crystal; symmetry; system; method; remark; result; observed
AuIn2; No. 225; point defect Ti_In, x_Ti = 25%; DFT (PBEsol); -; electronic DOS in a window of about ±0.4 eV centered on the Fermi energy 0.510 states/eV per atom; -
Rb2CoI4; P21/m; -; CAM-B3LYP; -; "theoretical largest eigenvalue gap in the neighborhood of the Fermi level 6.039 eV; theoretical energy gap between occupied and unoccupied states 6.039 eV; largest single-site spin moment (m_max) 2.572 Bohr magnetons"; -
MgSc2Hf; R-3m; -; DFT (PBEsol); without LO-TO splitting; top zone-centre optical mode 230 cm^-1; -
ZrTiCSe; No. 186; -; DFT-LDA; -; electronic DOS in a window of about ±0.4 eV centered on the Fermi energy 0.295 states/eV per atom; -
SrI2; Pbca; (010) surface, 22.7 Å film; HISS; -; theoretical energy band gap 5.0 eV; -
FeGe3; P-1; -; DFT (PBEsol); -; mean atomic volume 15 Å³/atom; -
YSc4N5; C2/m; (100) surface, 13.9 Å film; r2SCAN meta-GGA; -; surface energy per unit area 3.1 J/m^2; -
Ce2U2B3C5; Pmm2; -; r2SCAN meta-GGA; doubtful: the cell and its end members may not have kept one structure; energy of mixing ΔE_mix (reference states: U4B3C5 and Ce4B3C5, both in space group Pmm2) 4.318 meV atom⁻¹; -
(110)-oriented MgZr2Rh surface; No. 99; d_slab = 4.6 Å; WC; doubtful: it includes the strain energy of another functional's geometry; surface energy per unit area 1.7 J/m^2; -
molybdenum phosphide; No. 62; -; optPBE-vdW; -; heat of formation -0.5 eV atom⁻¹; -
(11-20)-oriented Ti4AlC2S surface; No. 187; d_slab = 4.7 Å; r2SCAN meta-GGA; -; workfunction 3.9 eV; -
Fe2Co3; -; (0001)-oriented film, around 10 Å thick, {111} surface in the parent cubic setting, substitutional Ru on the outermost Fe sites; PBEsol+DMFT; -; theoretical energy band gap 0.0 eV; -
FePd4Ni7; No. 10; -; HSE06 hybrid DFT; -; "electronic DOS in a window of about ±0.4 eV centered on the Fermi energy 0.328 states/eV per atom; electron spin polarization in an energy window around E_F -32.71 %; largest single-site spin moment (m_max) 3.630 Bohr magnetons"; -
GaTaO4; Pnc2; neutral O vacancy (next to 2 Ga and 1 Ta), 24-atom cell; DD-RSH-CAM; -; "theoretical largest eigenvalue gap in the neighborhood of the Fermi level 3.693 eV; theoretical energy gap between occupied and unoccupied states 3.693 eV"; undoped GaTaO4 (P2/c): band gap = 4.61 eV (powder, diffuse reflectance)
cotunnite HfO2; Pnma; Sr substituting for Hf, 1 in 16; DFT (PBEsol); -; ΔE_sub 7.1 eV; -
MgV2Cl6; No. 12; free-standing 2D crystal, 1 monolayer; r²SCAN+D3(BJ); not the ground state; heat of formation -1.8 eV atom⁻¹; -